Simulation summary

- Li2BiNbO6 (R3): GGA-PBEsol lattice parameter along the a axis 5.221 Å, c-axis length 14.01 Å, calculated density 6.202 g/cm3, mean nearest-neighbor separation 1.970 Å, shortest Nb–neighbor distance in the first coordination shell 1.927 Å, distance from niobium to the furthest atom in its first coordination sphere 2.046 Å
- NaNbO3 (sodium niobium oxide) (P4mm): SevenNet-0 (machine-learned potential) average volume per atom 13.2 Å^3/atom [observed: NaNbO3 (Pbcm): volume 11.89 Å³/atom (diffraction)]
- ThCr2Si2-type LaPd2As2: GGA-PBEsol electronic DOS in a window of about ±0.2 eV centered on the Fermi energy 0.320 states/eV per atom
- K2AgAlCl6 (Fm-3m): GGA-PBEsol (remark: doubtful) orientationally averaged effective hole mass (harmonic average) 0.993 m0
- Au5Zn8 (I-43m), on the lattice of Cu5Zn8: GGA-PBE mean nearest-neighbor separation 2.515 Å, mean first-shell distance at the Au site 2.692 Å
- Hf2ZrTiO8 (Pm), -1.6% biaxial strain in the (001) plane: GGA-PBEsol lattice parameter along the a axis 5.239 Å, cell parameter along the b axis 3.339 Å, c-axis length 7.659 Å, calculated density 7.971 g/cm3, mean nearest-neighbor separation 2.019 Å, shortest O–neighbor distance in the first coordination shell 1.946 Å
- InRuSn4 (I4/mcm): r²SCAN electronic DOS in a window of about ±0.4 eV centered on the Fermi energy 0.492 states/eV per atom, arithmetic mean of the Voigt and Reuss shear moduli 17.24 GPa, Young's modulus E in the Hill approximation 47.98 GPa, elastic constant C11 122.8 GPa, elastic constant C12 41.38 GPa, elastic constant C13 52.53 GPa
- orthorhombic nickel germanide (Pnma), +2.25% shear strain between [001] and [010]: PBEsol+SOC (remark: doubtful: the k-mesh, or the interpolation on it, may be too coarse) electronic DOS in a window of about ±0.2 eV centered on the Fermi energy 0.309 states/eV per atom
- Sn3C (P3m1): vdW-DF-C09 electronic DOS in a window of about ±0.2 eV centered on the Fermi energy 0.532 states/eV per atom, avg. Fermi velocity vF 5.961 10⁵ m/s
- PtNi2 (Immm): EAM (force field) average volume per atom 11.8 Å^3/atom
- V12Co8In3C6 (Fm-3m): GGA-PBE highest spin magnetic moment among all atomic sites 0.000 μB
- ErNi2Sb2 (P4/nmm): GGA-PBE lattice parameter along the a axis 4.376 Å, c-axis length 10.09 Å
- ordered Sn0.5Si0.5O2 (Cmmm), +1.5% biaxial strain in the (001) plane: SevenNet-0+D3(BJ) (machine-learned potential) ΔE vs. the undeformed cell 5.620 meV per atom, average in-plane stress (σxx + σyy)/2 (tensile > 0) 5.854 GPa
- ordered Hf0.5Ti0.5O2 (I41md): GGA-PBEsol electron effective mass 1.23 m0
- TiWO5 (Amm2), +4.5% shear strain between [100] and [010]: PET-MAD-S 1.6 (machine-learned potential) ΔE vs. the undeformed cell 5.399 meV per atom, shearing stress (τ) 2.999 GPa
- GaBN2 (Pmm2), at 4.5 GPa: DFT-LDA calculated direct band gap 2.247 eV